Simulation summary

magnesioferrite (magnesium ferrite) | PBE (remark: not the ground state) | mass density: 4.262 g/cm³ | mean nearest-neighbour distance: 2.011 Å | unit-cell edge length a: 8.542 Å | ⟨d$_{NN}$⟩ (Fe site, 6-fold coordination): 2.056 Å; vs experiment: density = 4.52 g/cm³ (cubic), a = 8.38 Å
SiGe in P-6m2, -1% uniaxial strain along [11-20] | PET-OMat-S (machine-learned potential) (remark: without LO-TO splitting) | highest phonon wavenumber at q = 0 (without LO–TO splitting): 449 1/cm; vs experiment: Si0.5Ge0.5 (diamond-type random alloy, Fd-3m): highest zone-centre phonon = 490 cm⁻¹ (film, 300 K, Raman scattering)
NbO$_{8}$TiV$_{2}$ in Pm, monoclinic | PET-OMat-S (machine-learned potential) (remark: doubtful: it relaxed to a cell whose proportions differ from the given one's by over 8%) | average volume per atom: 17.9 Å3/atom
MoN$_{2}$Ta in P-6m2, hexagonal | MACE-MPA-0 (machine-learned potential) | average volume per atom: 10.5 Å3/atom
Ca$_{2}$O$_{6}$SiTi in P4/mmm, tetragonal, +0.5% uniaxial strain parallel to [110] | PBEsol | calculated direct gap E$_{g}$,dir: 2.411 eV
Ge$_{3}$Si$_{2}$Sn in Imm2, orthorhombic | PBEsol (remark: without LO-TO splitting) | highest phonon wavenumber at q = 0 (without LO–TO splitting): 400 1/cm
β-tin Ge in I41/amd | r²SCAN (remark: doubtful: it includes the strain energy of another functional's geometry) | E − E(P63/mmc): 344.5 meV atom⁻¹
PbO (lead monoxide), 2D slab, in-plane uniaxial ε = +3%, ⊥ shortest lattice translation, other dimensions kept constant | PBEsol | E$_{vac}$ − E$_{CBM}$: 2.17 eV